Cu2O (space group Pn-3m), +2.4% biaxial strain in the (110) plane, other dimensions held by MACE-MPA-0 (machine-learned potential) → ΔE vs. the undeformed cell 10.22 meV per atom, average in-plane normal stress (+ tensile, − compressive) 4.846 GPa
Li-In compound LiIn (space group No. 221) by PBEsol+SOC → DOS near E$_{F}$ (about ±0.2 eV) 0.290 states/eV per atom, average v$_{F}$ 12.05 10⁵ m/s, ΔE relative to Fd-3m -6.51 meV per atom
tetragonal GeZrTa2O8 (space group P-4m2) by DFT-PBE → average volume per atom 11.3 Å³ per atom
zirconium sulfide (ZrS$_{2}$), two-dimensional (2D) nanosheet, biaxial in-plane strain ε = -1% by MACE-MPA-0 (machine-learned potential) → ΔE vs. the undeformed cell 2.266 meV per atom, average in-plane stress (tensile positive) -0.957 N/m
Al$_{2}$Ga$_{2}$PSb$_{3}$ (space group No. 6), +1.5% biaxial strain parallel to (001) by DFT-PBEsol → average volume per atom 27.2 Å³ per atom
LaNbO4 (space group P-4m2) by DFT-PBEsol (remark: doubtful) → m$_{e}$* 0.65 mₑ
yttrium scandium indium nitride (YScIn$_{2}$N$_{4}$) (space group No. 8) by DFT-r2SCAN → mean first-shell distance ⟨R⟩ for the In site 2.348 Å
GeSiO4 (space group Imm2) by HSE06@PBE → theoretical direct gap E$_{g}$,dir 6.077 eV
TiNbCN (space group P4/mmm) by DFT-r2SCAN → crystal density 6.636 g cm⁻³, avg. NN distance r$_{NN}$ 2.182 Å, lattice parameter along the a axis 3.086 Å, c-axis lattice parameter 4.381 Å, mean distance between the titanium site and the 6 closest atoms 2.185 Å
yttrium vanadium oxide (YVO$_{3}$) (space group No. 74) by DFT-PBEsol → average volume per atom 11.1 Å³ per atom; vs measured: YVO3 (Pnma): volume = 11.14 Å³/atom (diffraction)
antiperovskite Co$_{3}$MgC (space group No. 221) by DFT-PBE → DOS near E$_{F}$ (about ±0.2 eV) 0.664 states/eV per atom, spin polarisation of the electronic states near the Fermi level -54.38 %, largest atomic spin magnetic moment 0.383 μ_B
Zn$_{6}$S$_{5}$Te (space group No. 156) by SevenNet-l3i5 (machine-learned potential) → C$_{44}$ 16.87 GPa, VRH Poisson's ratio 0.346, polycrystalline P-wave velocity 4.606 km s⁻¹, polycrystalline transverse sound velocity 2.236 km s⁻¹, θ$_{D}$ from elastic constants 268.1 K
Al$_{3}$Ga$_{3}$NAs$_{5}$ (space group No. 25) by MACE-MPA-0 (machine-learned potential) → θ$_{D}$ from elastic constants 315.5 K
Zr-Ti-Co-Bi compound ZrTiCo$_{2}$Bi$_{2}$ (space group No. 115) by BLYP → lowest ω$_{opt}$(Γ) (< 0 if imaginary) 57.44 cm⁻¹
Au (space group Fm-3m) by DFT-PBE → DOS near E$_{F}$ (about ±0.2 eV) 0.293 states/eV per atom, average v$_{F}$ 13.20 10⁵ m/s, Hill-averaged shear modulus G$_{H}$ 18.05 GPa, VRH Young's modulus 51.93 GPa, C$_{11}$ 154.4 GPa, C$_{12}$ 133.3 GPa; vs measured: shear modulus = 27.6 GPa, Young's modulus = 74.5 GPa (fcc), C11 = 192.5 GPa (fcc, single crystal, 300 K), C12 = 157 GPa (fcc)
manganese gold aluminum carbide (Mn$_{6}$AuAlC$_{2}$) (space group No. 123) by PET-OMat-S (machine-learned potential) → Hill-averaged shear modulus G$_{H}$ 76.14 GPa, VRH Young's modulus 195.1 GPa, C$_{11}$ 266.5 GPa, C$_{12}$ 73.12 GPa, C$_{13}$ 91.58 GPa, C$_{33}$ 295.5 GPa
Rh$_{6}$ScC$_{2}$S$_{2}$ (space group No. 6), +1% biaxial strain parallel to (100) by DFT-PBEsol → average volume per atom 13.1 Å³ per atom
hafnium molybdenum nitride (HfMoN$_{2}$) (space group No. 164) by PET-OMat-S (machine-learned potential) → average volume per atom 11.0 Å³ per atom
Sc$_{2}$PCl$_{2}$I, two-dimensional (2D) nanosheet by DFT-PBE → theoretical direct gap E$_{g}$,dir 1.049 eV
manganese aluminum boride (MnAl$_{2}$B$_{6}$) (space group No. 166) by DFT-PBE → DOS near E$_{F}$ (about ±0.2 eV) 0.342 states/eV per atom, spin polarisation of the electronic states near the Fermi level 81.51 %, largest atomic spin magnetic moment 0.944 μ_B
YAlO3 (space group I4/mcm) by DFT-PBE (remark: doubtful: it includes the strain energy of another functional's geometry) → ΔH$_{f}$ -3.24 eV/atom; vs measured: YAlO3 (perovskite, Pnma): formation enthalpy = -1813.4 kJ/mol (298 K)
niobium vanadium oxide (NbVO$_{5}$) (space group No. 8), +1.6% biaxial strain parallel to (001) by DFT-PBEsol → m$_{h}$* (harmonic average over directions) 2.108 mₑ, ΔE vs. the undeformed cell 6.580 meV per atom, average in-plane normal stress (+ tensile, − compressive) 5.206 GPa
barium niobium titanium oxide (Ba$_{2}$NbTiO$_{6}$) (space group No. 123) by MACE-MPA-0 (machine-learned potential) → average volume per atom 13.8 Å³ per atom
manganese zirconium titanium oxide (Mn$_{2}$ZrTiO$_{6}$) (space group No. 146) by MACE-MPA-0 (machine-learned potential) → C$_{44}$ 41.74 GPa, VRH Poisson's ratio 0.352, polycrystalline P-wave velocity 6.774 km s⁻¹, polycrystalline transverse sound velocity 3.233 km s⁻¹, θ$_{D}$ from elastic constants 469.9 K